Crystal  Symmetry  Functional  Remark  Result  measured
Zr3Ru4Bi  R-3m  r2SCAN+rVV10  -  largest local moment 0.42 μ_B; volume magnetization μ_0M 0.08 T; magnitude of the spin polarization at the Fermi level 95 %; energy advantage of parallel spin alignment over the best alternative arrangement 18 meV per magnetic atom  -
CrNb2B2  P4/mbm  r2SCAN meta-GGA  the magnetic order is undecided  largest local moment 0.34 μ_B; volume magnetization μ_0M 0.03 T; magnitude of the spin polarization at the Fermi level 35 %; energy advantage of parallel spin alignment over the best alternative arrangement 2 meV per magnetic atom  -
Ti3CsO6  C2/m  r2SCAN meta-GGA  the magnetic order is undecided  largest local moment 0.26 μ_B; volume magnetization μ_0M 0.08 T; magnitude of the spin polarization at the Fermi level 100 %; energy advantage of parallel spin alignment over the best alternative arrangement 0.0 meV per magnetic atom  -
hcp nickel  -  r2SCAN meta-GGA  -  largest local moment 0.79 μ_B; volume magnetization μ_0M 0.80 T; magnitude of the spin polarization at the Fermi level 81 %; energy advantage of parallel spin alignment over the best alternative arrangement 39 meV per magnetic atom  Ni (Fm-3m): ordered moment = 0.62 μB (for Ni, neutron scattering); Ni (fcc, Fm-3m): saturation magnetisation = 0.641 T (0 K, bulk)
Co2ZnN2  C2/m  r2SCAN meta-GGA  -  largest local moment 1.89 μ_B; volume magnetization μ_0M 0.00 T; magnitude of the spin polarization at the Fermi level 0.00 %; energy advantage of parallel spin alignment over the best alternative arrangement -98 meV per magnetic atom  -
Ni3MnN  Pm-3m  r2SCAN meta-GGA  -  largest local moment 4.13 μ_B; volume magnetization μ_0M 1.19 T; magnitude of the spin polarization at the Fermi level 67 %; energy advantage of parallel spin alignment over the best alternative arrangement 56.7 meV per magnetic atom  -
ScTaN  P63mc  r2SCAN meta-GGA  -  largest local moment 0.13 μ_B; volume magnetization μ_0M 0.00 T; magnitude of the spin polarization at the Fermi level 0.00 %; energy advantage of parallel spin alignment over the best alternative arrangement -11 meV per magnetic atom  -
Cr11Se18  P2/m  r2SCAN meta-GGA  -  largest local moment 3.12 μ_B; volume magnetization μ_0M 0.57 T; magnitude of the spin polarization at the Fermi level 98 %; energy advantage of parallel spin alignment over the best alternative arrangement 4 meV per magnetic atom  -
Fe6Ba4O12Se  I-43m  r2SCAN+U+rVV10  -  largest local moment 3.67 μ_B; volume magnetization μ_0M 0.00 T; energy advantage of parallel spin alignment over the best alternative arrangement -338 meV per magnetic atom  -
Mo4O11  R-3m  r2SCAN+rVV10  the magnetic order is undecided  largest local moment 0.16 μ_B; volume magnetization μ_0M 0.03 T; magnitude of the spin polarization at the Fermi level 5 %; energy advantage of parallel spin alignment over the best alternative arrangement 2 meV per magnetic atom  -
Gd16Ti15O48B  P1  r2SCAN+U  -  largest local moment 6.85 μ_B; volume magnetization μ_0M 1.19 T; energy advantage of parallel spin alignment over the best alternative arrangement -23 meV per magnetic atom  -
Bi3Sr5  P63/mcm  r2SCAN meta-GGA  the magnetic order is undecided  largest local moment 0.06 μ_B; volume magnetization μ_0M 0.04 T; magnitude of the spin polarization at the Fermi level 26 %  -
Bi22YGdAs8Te24  P1  r2SCAN+rVV10  the magnetic order is undecided  largest local moment 7.02 μ_B; volume magnetization μ_0M 0.04 T; energy advantage of parallel spin alignment over the best alternative arrangement -1 meV per magnetic atom  -
Ti2HfCr3In2Tl4Se16  C2  r2SCAN meta-GGA  the magnetic order is undecided  largest local moment 2.91 μ_B; volume magnetization μ_0M 0.00 T; magnitude of the spin polarization at the Fermi level 0.00 %; energy advantage of parallel spin alignment over the best alternative arrangement -2 meV per magnetic atom  -
Mn4Zn3N8  P3m1  r2SCAN meta-GGA  the magnetic order is undecided  largest local moment 2.63 μ_B; volume magnetization μ_0M 0.75 T; magnitude of the spin polarization at the Fermi level 92 %; energy advantage of parallel spin alignment over the best alternative arrangement 0.8 meV per magnetic atom  -
SnCa36N12Te17  C2  r2SCAN meta-GGA  -  largest local moment 0.66 μ_B; volume magnetization μ_0M 0.00 T; energy advantage of parallel spin alignment over the best alternative arrangement -3 meV per magnetic atom  -
MnTa2P6O21  P21/c  r2SCAN+U  the magnetic order is undecided  largest local moment 4.25 μ_B; volume magnetization μ_0M 0.14 T; energy advantage of parallel spin alignment over the best alternative arrangement 0.0 meV per magnetic atom  -
FeMn2NaO6  Pnma  r2SCAN+U  -  largest local moment 3.94 μ_B; volume magnetization μ_0M 0.12 T; energy advantage of parallel spin alignment over the best alternative arrangement -42 meV per magnetic atom  -
AlFeO3  C2/m  r2SCAN+U  -  largest local moment 3.73 μ_B; volume magnetization μ_0M 0.00 T; energy advantage of parallel spin alignment over the best alternative arrangement -162 meV per magnetic atom  AlFeO3 (orthorhombic, Pna21): saturation moment per atom = 0.08 μB (powder, approximate, spontaneous magnetization per Fe)
Ir16Sr7LiO48  Cm  r2SCAN meta-GGA  the magnetic order is undecided  largest local moment 0.73 μ_B; volume magnetization μ_0M 0.01 T; energy advantage of parallel spin alignment over the best alternative arrangement -11 meV per magnetic atom  -
KNi2TiO3(AsO4)  R-3  r2SCAN+U  -  largest local moment 1.72 μ_B; volume magnetization μ_0M 0.00 T; energy advantage of parallel spin alignment over the best alternative arrangement -1 meV per magnetic atom  -
dinickel germanide  C2/m  r2SCAN meta-GGA  the magnetic order is undecided  largest local moment 0.16 μ_B; volume magnetization μ_0M 0.05 T; magnitude of the spin polarization at the Fermi level 0.00 %; energy advantage of parallel spin alignment over the best alternative arrangement 1.8 meV per magnetic atom  -
Cu3O4  C2/m  r2SCAN+U+rVV10  -  largest local moment 0.38 μ_B; volume magnetization μ_0M 0.16 T; magnitude of the spin polarization at the Fermi level 100 %  -
V2NbO6  P42/mnm  r2SCAN meta-GGA  -  largest local moment 1.17 μ_B; volume magnetization μ_0M 0.37 T; magnitude of the spin polarization at the Fermi level 100 %  -